Relaxed structures from a DFT study of Sb on Al's site in AlP (F-43m)

They can include metastable forms and reference structures, such as a clean host or a free molecule. Learned potentials proposed many of the starting structures, and made any amorphous part.

A periodic cell (Al26P27Sb, charge -1, atomic moments summing to 0.4 μB), relaxed in r2SCAN with forces of up to 0.19 eV/Å left:
54
Lattice="-8.2175 0 8.2175 0 8.2175 8.2175 -8.2175 8.2175 0" pbc="T T T"
Sb -7.828 7.709 0.382
Al -0.035 2.765 2.739
Al -5.474 8.219 2.745
Al -2.822 0.032 2.789
P -4.114 4.14 4.104
P -6.871 6.865 4.103
P -9.605 9.607 4.117
Al -5.426 0.034 5.394
Al -2.733 2.778 5.485
Al -5.49 5.508 5.472
Al -8.228 8.224 5.481
Al -5.461 10.941 5.482
P -6.858 4.127 6.825
P -9.594 6.845 6.84
P -4.106 6.867 6.846
P -12.318 9.607 6.831
P -6.855 9.592 6.855
P -9.577 12.376 6.859
Al -5.478 2.769 8.182
Al -8.218 5.479 8.217
Al -2.807 5.459 8.24
Al -10.953 8.224 8.207
Al -5.473 8.225 8.229
Al -8.215 10.973 8.219
P -9.608 4.128 9.579
P -6.846 6.85 9.59
P -12.334 6.867 9.564
P -9.579 9.591 9.581
P -4.12 9.622 9.584
P -12.346 12.289 9.589
P -6.862 12.358 9.573
P -14.955 9.751 9.694
P -9.888 14.899 9.845
Al -10.964 5.508 10.945
Al -5.495 10.986 10.939
Al -8.206 8.225 10.964
Al -10.953 10.942 10.972
Al -13.7 13.676 10.957
Al -8.249 13.684 10.98
P -9.59 6.867 12.329
P -12.302 9.564 12.348
P -6.851 9.624 12.317
P -15.067 12.286 12.309
P -12.334 15.046 12.318
P -9.573 12.28 12.358
Al -8.196 5.46 13.63
Al -10.962 13.663 13.689
Al -10.898 8.259 13.755
Al -8.257 10.907 13.751
P -14.801 14.897 14.763
P -9.514 9.542 15.145
P -12.292 12.28 15.079
Al -10.903 10.909 16.398
Al -13.67 13.681 16.404
